Computed values

TiSe2 (titanium selenide), two-dimensional structure, +1.5% biaxial strain in its plane; PET-MAD-S 1.6 (machine-learned potential) (remark: without LO-TO splitting); highest optical phonon frequency at Γ 303 1/cm
Al4Br7 (aluminum bromide) (R-3m); PET-MAD-S 1.6 (machine-learned potential) (remark: without LO-TO splitting); highest optical phonon frequency at Γ 419 1/cm
Ir4SiGe3 (R3); DFT (PBEsol) (remark: without LO-TO splitting); highest optical phonon frequency at Γ 300 1/cm
AgNaH2O2 (P21212); DFT (PBEsol) (remark: without LO-TO splitting); highest optical phonon frequency at Γ 3460 1/cm
tetragonal rutile SnO2; PET-OMat-S (machine-learned potential) (remark: without LO-TO splitting); highest optical phonon frequency at Γ 703 1/cm [observed: highest zone-centre phonon = 779.5 cm⁻¹ (rutile, powder, 80 K, Raman spectroscopy)]
RuFeTe2Se2 (P2/m), +1% biaxial strain in the (100) plane; DFT (PBE) (remark: doubtful; without LO-TO splitting); highest optical phonon frequency at Γ 281 1/cm
Y2PdInGe4 (yttrium palladium indium germanide) (P4/mmm); PET-OMAD-S (machine-learned potential) (remark: without LO-TO splitting); highest optical phonon frequency at Γ 217 1/cm
TiZrCN (P4/mmm), +1.5% uniaxial strain along [100]; SevenNet-0 (machine-learned potential) (remark: without LO-TO splitting); highest optical phonon frequency at Γ 516 1/cm